{"formula": "TiRu6Si5", "sg": "Cmmm", "xc": "HSE03", "calculated band gap [eV]": 0.0}
{"formula": "C3H8ClNO4", "sg": "P21/c", "case": "at 4 GPa", "xc": "PBEsol+D3(BJ)", "calculated band gap [eV]": 6.6}
{"formula": "WMoS4", "sg": "P-6m2", "case": "ordered P-6m2 structure with 50% unlike-atom pairs", "xc": "HSE06+D3", "calculated band gap [eV]": 1.6, "lab value": "WMoS4 (alloy, P63/mmc): band gap 1.4 eV (photoluminescence at ambient conditions)"}
{"formula": "Rb3K2AuSb2", "sg": "R-3m", "xc": "DFT (LDA)", "calculated band gap [eV]": 0.6}
{"formula": "ZrPt2Sn", "sg": "P42/mmc", "xc": "DFT-HSE06", "calculated band gap [eV]": 0.0}
{"formula": "C14H10N4S4", "sg": "C2/m", "case": "-1.2% axial strain in the [001] direction", "xc": "HSE06+D3(BJ)", "calculated band gap [eV]": 0.0}
{"formula": "Fe7Pd2", "sg": "P-3m1", "xc": "PBEsol+SOC", "calculated band gap [eV]": 0.0}
{"formula": "BeMg2SeTe2", "sg": "Imm2", "case": "biaxially strained by -2.4% in the (010) plane", "xc": "DFT-HSE06", "calculated band gap [eV]": 2.2}